DFT results

* titanium molybdenum carbide TiMoC (space group P3m1, #156), (11-20) surface plane, 4.5 Å slab: DFT (LDA) DOS within ~0.2 eV of E_F 0.870 states/eV per atom
* Cd2SSe (space group P3m1), (11-20) surface, 4.2 Å film: DFT-PBE (remark: doubtful: it includes the strain energy of another functional's geometry) surface formation energy 0.22 J m-2
* MgCePd (space group P-62m): DFT-PBEsol a 7.483 angstrom, c lattice constant 4.040 angstrom; vs expt.: a = 7.673, c = 4.104 Å (diffraction)
* zinc telluride ZnTe (space group F-43m, #216), (110) surface plane, 10.9 Å slab: DFT (LDA) (remark: doubtful: it includes the strain energy of another functional's geometry) surface formation energy 0.42 J m-2; vs expt.: surface energy = 0.56 J/m² ((110) face, fracture energy, fracture experiments)